{"compound": "As4S4", "space_group": "C2/c", "method": "DFT (r2SCAN)", "calculated electronic band gap [eV]": 2.12, "experiment": "As4S4 (P21/c): band gap 2.4 eV (single crystal, photoconductivity threshold)"}
{"compound": "orthorhombic Be₃Co", "space_group": "#71", "method": "DFT (r2SCAN)", "bulk modulus B [GPa]": 173}
{"compound": "tetragonal Pt₅TiSi", "space_group": "#123", "method": "DFT (r2SCAN)", "bulk modulus B [GPa]": 246}
{"compound": "tetragonal Zn₄Au₂La", "space_group": "#136", "method": "DFT (r2SCAN)", "net magnetic moment μ [μB/atom]": 0.00}
{"compound": "Cu3Pb", "space_group": "Pmmn", "system": "(001) surface", "method": "DFT (r2SCAN)", "r²SCAN adsorption energy of F [eV]": 0.008}
{"compound": "monoclinic Cu₂LiF₅", "space_group": "#15", "method": "DFT (r2SCAN)", "⟨γ⟩_Wulff [J m-2]": 0.41, "Wulff area fraction of the main facet family [%]": 39, "flatness of the minimum-surface-energy crystal shape": 1.06, "degree of elongation of the equilibrium particle shape": 1.08, "sphericity Ψ of the equilibrium particle shape": 0.93, "formation energy E_f of 5 nm NPs [eV/atom]": -2.080}
{"compound": "Ca5SeS4", "space_group": "I4/mmm", "method": "DFT (r2SCAN)", "ΔEf [eV/atom]": -2.42}
{"compound": "(011) monoclinic CuLaTeS surface", "space_group": "#14", "method": "DFT (r2SCAN)", "surface formation energy [J m-2]": 0.56}
{"compound": "Th2ReAl3", "space_group": "P63/mmc", "system": "(10-10) surface", "method": "r2SCAN+rVV10", "surface formation energy [J m-2]": 1.57}
{"compound": "hexagonal MnInO₃ (indium manganite)", "space_group": "#194", "method": "DFT (r2SCAN)", "remark": "the magnetic order is undecided", "net magnetic moment μ [μB/atom]": 0.00}
{"compound": "orthorhombic La₂Si₅", "space_group": "#65", "method": "r2SCAN+rVV10", "V/N [A^3/atom]": 21.8}
{"compound": "magnesium aluminate spinel", "method": "PBE0", "net magnetic moment μ [μB/atom]": 0.00}
{"compound": "tetragonal AgCu", "space_group": "#129", "method": "r2SCAN, harmonic", "frequency of the lowest-lying optic mode at the Brillouin-zone centre (r²SCAN, imaginary taken as negative) [1/cm]": 38, "max. phonon frequency at q = 0 (r2SCAN, without NAC) [1/cm]": 241, "softest cell-doubling zone-boundary phonon in r2SCAN (imaginary frequencies given as negative) [1/cm]": 14, "r²SCAN minimum phonon frequency (negative if imaginary, otherwise set to 0) [1/cm]": 0, "highest phonon frequency calculated with r2SCAN [1/cm]": 250, "mean vibrational frequency from the r²SCAN functional [1/cm]": 136}
{"compound": "cubic RhH₂ (rhodium dihydride)", "space_group": "#225", "method": "DFT (r2SCAN)", "V/N [A^3/atom]": 6.8}
{"compound": "tetragonal samarium vanadate", "space_group": "#141", "method": "DFT (r2SCAN)", "V/N [A^3/atom]": 14.1, "experiment": "volume 13.89 Å³/atom (diffraction)"}
{"compound": "monoclinic Nb₂BiO₆", "space_group": "#12", "method": "DFT (r2SCAN)", "net magnetic moment μ [μB/atom]": 0.00}
{"compound": "orthorhombic RuCoNb", "space_group": "#40", "system": "no spin", "method": "DFT (r2SCAN)", "ΔEf [eV/atom]": 0.07}
{"compound": "wurtzstannite CZTS", "method": "DFT (r2SCAN)", "density ρ [g/cm3]": 4.60, "energy above the convex hull of competing phases [meV per atom]": 11, "cohesion energy [eV/atom]": 3.59, "experiment": "Cu2ZnSnS4 (kesterite, I-4): density 4.547 g/cm³ (powder, X-ray density, X-ray diffraction)"}
{"compound": "(012) orthorhombic FeTaSi₂ surface", "space_group": "#71", "method": "DFT (r2SCAN)", "vacuum work function [eV]": 4.29}
{"compound": "tetragonal Cd₄HgTe₅", "space_group": "#82", "method": "r2SCAN+rVV10", "V/N [A^3/atom]": 34.7}
{"compound": "Ba2RuO3", "space_group": "Immm", "method": "r2SCAN+rVV10", "maximum on-site magnetic moment [μB]": 0.96, "μ_0M_s [T]": 0.00, "energetic preference for ferromagnetism over the lowest-lying alternative ordering [meV per magnetic atom]": -30}
{"compound": "(112̄2) hexagonal Ag₂Ba surface", "space_group": "#191", "method": "DFT (r2SCAN)", "vacuum work function [eV]": 2.64}
{"compound": "Y3Ru(PO4)4", "space_group": "P1", "method": "HSEsol", "net magnetic moment μ [μB/atom]": 0.00}
{"compound": "hexagonal CoMo₃Zr₂", "space_group": "#194", "method": "DFT (r2SCAN)", "degree of elongation of the equilibrium particle shape": 1.02, "flatness of the minimum-surface-energy crystal shape": 1, "Wulff area fraction of the main facet family [%]": 21.6, "⟨γ⟩_Wulff [J m-2]": 2.55, "formation energy E_f of 5 nm NPs [eV/atom]": 0.239, "sphericity Ψ of the equilibrium particle shape": 0.99}